Formula & Space group & System & Method & Remark & Result & lab value \\
\hline
B2 CoTi & No. 221 & - & MACE-MPA-0 (machine-learned potential) & - & volume 13 Å³/atom & - \\
AlGa3S2SeTe & No. 1 & - & GGA-PBEsol & - & mean distance from Ga to its 4 nearest neighbours 2.459 Å & - \\
Sr2NF (strontium nitride fluoride) & No. 166 & - & AM05 & - & mean electron mass 0.32 m_e & - \\
AuSb2Sn2 & No. 2 & neutral Au interstitial (Au_i), supercell of 30 atoms & WC & - & density of states within about 0.4 eV of the Fermi level 0.406 states/eV per atom & - \\
Cd3MgO6Zn2 & No. 157 & (10-10) surface, 10.1-Å-thick slab & LDA & - & ionization energy 5.9 eV & - \\
wurtzite AlN & P63mc & (10-10) surface, 13.5 Å film & GGA-PBE & - & surface energy 2.1 J/m2 & - \\
ordered In0.5Ga0.5Se & No. 8 & 2D sheet, 1-layer & rVV10 & doubtful & electron affinity 4.0 eV & - \\
Ga2TeSe & Cm & - & PBE+D3(BJ) & - & volume 27 Å³/atom & - \\
CrB-type NiZr & - & - & GGA-PBE & - & lattice constant a 3.298 Å; lattice constant b 10.00 Å; lattice constant c 4.075 Å; density 7.411 g/cm³; mean distance to the nearest neighbour 2.655 Å; shortest distance between two atoms 2.630 Å & a = 3.262, b = 9.972, c = 4.103 Å (orthorhombic Cmcm, 300 K, powder XRD, on the paper's own axes) \\
AgAuSb & No. 129 & Zn-on-Ag substitution (ZnAg), on 1 of 8 sublattice sites & GGA-PBEsol & - & substitution energy -0.1 eV & - \\
NbO4Ti & No. 8 & - & r²SCAN & doubtful & density of states within about 0.4 eV of the Fermi level 0.373 states/eV per atom & - \\
Al4Sr & No. 139 & (100) surface, 11.0-Å-thick slab & r²SCAN & - & work function 3.7 eV & Al4Sr (body-centred tetragonal, I4/mmm): work function = 3.05 eV (film, (001) face, UPS secondary electron cutoff) \\